DFT results

According to DFT (PBE), NbC (I4/mmm) (under +1.6% of biaxial strain in the (001) plane) has a mean density of states in a window of roughly ±0.4 eV centred on E_F of 0.377 states/eV per atom. At the HSE06 hybrid DFT level, a neutral Te antisite on the Hf site (Te_Hf) in a sheet of HfTe₂ (36-atom cell) (remark: doubtful: this k-mesh is coarse for a metal) shows a work function Φ of 4.55 eV. According to DFT (PBEsol), Pt-site Co (Co_Pt) in PtYSb (F-43m) (1 in 16) has a unit cell dimension a of 6.515 Å, an average nearest-neighbor distance at the 8-coordinate dopant site of 2.737 Å and a relative variation of the volume per atom of -0.662 %. According to DFT (PBEsol), ZrGe₂Si₃N₈ (R-3m) has an atomic volume of 9.8 Å³/atom. According to rSCAN, Si-site Ga (Ga_Si) in Ni₂HfSi₂ (I4/mmm) (under -1.6% of biaxial strain in the (001) plane, 25% Ga) has a mean density of states in a window of roughly ±0.4 eV centred on E_F of 0.599 states/eV per atom. At the DFT (PBE) level, Sc-site Cd (Cd_Sc) in ScSbO₄ (I-4) (1 in 8) (remark: doubtful: it includes the strain energy of another functional's geometry) shows an energy of substitution of 8.32 eV. According to DFT (PBEsol), the (100) facet of PtCo₂Ir (I-4m2) (5.5 Å film) has a γ_surf of 2.83 J/m^2. At the r2SCAN meta-GGA level, Ga₄Sb₂AsP (P-42m) shows a directionally averaged hole effective mass (harmonic mean) of 0.083 m0, a largest normal-mode wavenumber at the simulation cell's Brillouin-zone center of 320.1 cm⁻¹ and a formation energy referenced to the P-43m phases of Ga₄As₃P and Ga₄Sb₃P of 21.39 meV atom⁻¹. According to HSE06@PBE, a freestanding sheet of As₂Se₃ (C2/m) (2 layers) has a VBM depth below vacuum of 5.42 eV. At the PET-MAD-S 1.6 (machine-learned potential) level, Sc3Al2N5 (C2/m) shows a shear modulus (VRH average) of 172.9 GPa and a Hill-averaged Young's modulus of 408.1 GPa. According to DFT (PBE), a neutral vacancy on the N sublattice (V_N) in γ-Si₃N₄ (28-atom cell) (remark: doubtful) has a computed widest DOS gap near the Fermi level E_F of 1.271 eV. Measurements on undoped Si3N4 (cubic spinel, Fd-3m) find a band gap of 4.8 eV (powder, soft X-ray absorption and emission spectroscopy). According to DFT (PBE), Se-site Br (Br_Se) in permingeatite (Cu₃SbSe₄) (1 in 16) has an energy of substitution of -0.24 eV. According to r2SCAN meta-GGA, the (0001) facet of hcp Li (10.0 Å film) has a work function Φ of 3.36 eV. Experimentally, Li (Im-3m) has a work function of 2.93 eV. At the r2SCAN meta-GGA level, NiPdSi₂ (Pmn2₁) shows a mean density of states in a window of roughly ±0.4 eV centred on E_F of 0.285 states/eV per atom. At the DFT (PBE) level, the (100) facet of NiCoGeSi (P2₁) (9.1 Å film) shows a mean density of states in a window of roughly ±0.2 eV centred on E_F of 0.546 states/eV per atom. At the DFT (PBE) level, a neutral interstitial H atom (Hᵢ) in CrF₃ (R-3c) (32-atom cell) shows a net μ_spin per cell of 25 μB and a maximum spin magnetic moment on a single atom of 3.215 μB. According to DFT (PBE), Ir-site Au (Au_Ir) in cubic Laves phase Ir₂Sr (1 in 16) has an energy of substitution of -0.69 eV. According to DFT (PBEsol), a neutral vacancy on the Nb sublattice (V_Nb) (site 2 of 2) in Nb₃TaO₈ (Cmmm) (24-atom cell) has a mean density of states in a window of roughly ±0.4 eV centred on E_F of 0.197 states/eV per atom. According to r2SCAN+rVV10, a freestanding sheet of C (R-3m) (3 layers) has a cleavage energy of 0.35 J/m^2. At the DFT (PBEsol) level, the (010) facet of GaIn₃P₂As₂ (Cm) (4.2 Å film) shows a γ_surf of 0.52 J/m^2. At the DFT (PBEsol) level, C-site B (B_C) (site 4 of 5) in GeC (P3m1) (1 in 20) shows a computed widest DOS gap near the Fermi level E_F of 1.470 eV and a computed highest occupied to lowest unoccupied eigenvalue gap of 0.000 eV. According to r2SCAN meta-GGA, Ba3Si4 (P42/mnm) has a computed highest occupied to lowest unoccupied eigenvalue gap of 0.107 eV. According to r2SCAN+rVV10, the (100) surface of Cd (I4/mmm) (13.4 Å film) has a mean density of states in a window of roughly ±0.2 eV centred on E_F of 0.327 states/eV per atom. According to r2SCAN meta-GGA, the (0001) facet of t-Te (9.9 Å film) has a work function Φ of 4.64 eV. Experiment gives Te (P3121) a work function of 4.95 eV.